First-principles data

CaSr<sub>2</sub>Na<sub>3</sub>AsSb<sub>2</sub> [Amm2] / r²SCAN+SOC / hole conductivity effective mass (directional harmonic mean) 0.303 m0 / energy of mixing ΔE<sub>mix</sub> (reference states: Na<sub>3</sub>Sr<sub>3</sub>AsSb<sub>2</sub> and Na<sub>3</sub>Ca<sub>3</sub>AsSb<sub>2</sub>, both in space group P-62m) 1.661 meV/atom
InSn [P4/mmm], at 3 GPa / PBEsol / length of lattice vector a 3.132 angstrom / length of lattice vector c 5.051 angstrom / density 7.827 g/cm³ / nearest-neighbor distance averaged over all atoms 3.132 angstrom / minimum distance from Sn to its nearest neighbors 3.132 angstrom / maximum distance from Sn to its first-shell neighbors 3.359 angstrom
NaNCO [R3m], pressurized to 10 GPa / LDA / average volume per atom 10.7 Å³/atom; vs observed: NaNCO (R3m) at ambient pressure: volume = 13.93 Å³/atom (diffraction)
Nb<sub>2</sub>TiSb [P4<sub>2</sub>/mmc] / r²SCAN+D3(BJ)-ATM+SOC / formation energy from the elements -0.39 eV atom⁻¹
ordered ZnGeP<sub>1.5</sub>Sb<sub>0.5</sub> [C2], uniaxially strained by -2.4% along [010] / PBEsol / lowest ω<sub>opt</sub>(Γ) (< 0 if imaginary) 73.09 cm-1
Cd4ZnO5 [I4] / HSE06 / calculated band gap 1.05 eV; vs observed: Cd0.8Zn0.2O (alloy, Fm-3m): optical gap = 2.52 eV (film, Optical gap)
SnAu<sub>4</sub>Sc [P6/mmm], fixed YAu<sub>4</sub>Sn cell / HSEsol (remark: doubtful: the k-mesh, or the interpolation on it, may be too coarse) / density of states within about 0.2 eV of the Fermi energy 0.350 states/eV per atom
LaInAlSn [Pmmm] / PBEsol / average volume per atom 24.7 Å³/atom
TiSrO<sub>3</sub> [P2<sub>1</sub>/m] / HSE06 / calculated band gap 5.76 eV; vs observed: TiSrO3 (perovskite, Pm-3m): band gap = 3.3 eV
Li4HfPtO6 [C2] / r2SCAN / average nearest-neighbor distance around Pt (CN = 6) 2.044 angstrom / average nearest-neighbor distance around Hf (CN = 6) 2.089 angstrom
K3Cu3P2 [R-3m], at 2 GPa / PET-OMat-S+D3(BJ) (machine-learned potential) / average volume per atom 20.9 Å³/atom; vs observed: K3Cu3P2 (R-3m) at ambient pressure: volume = 23.53 Å³/atom (diffraction)
ordered Sn<sub>0.5</sub>Si<sub>0.5</sub>PbO<sub>4</sub> [P2/m] / MACE-MPA-0 (machine-learned potential) / Voigt–Reuss–Hill shear modulus 72.61 GPa / Young's modulus E in the Hill approximation 189.9 GPa / ν (Hill average) 0.308 / polycrystalline longitudinal sound velocity 5.832 km/s / v<sub>t</sub> (polycrystal) 3.073 km/s / elastic Debye temperature θ<sub>D</sub> 441.9 K
CaMgVI6 [P312] / r²SCANh / highest spin magnetic moment among all atomic sites 2.676 μ_B
HfAuAl [P-6m2] / r2SCAN (remark: without LO-TO splitting) / highest-frequency Γ mode without LO–TO splitting 336 cm-1
WV<sub>4</sub>Ti [F-43m], ε<sub>biax</sub> = +2% in the (001) plane / WC / density of states within about 0.2 eV of the Fermi energy 1.468 states/eV per atom
W2PtNi [Pmm2] / PBEsol / ν (Hill average) 0.314 / polycrystalline longitudinal sound velocity 5.113 km/s / v<sub>t</sub> (polycrystal) 2.662 km/s / elastic Debye temperature θ<sub>D</sub> 367.0 K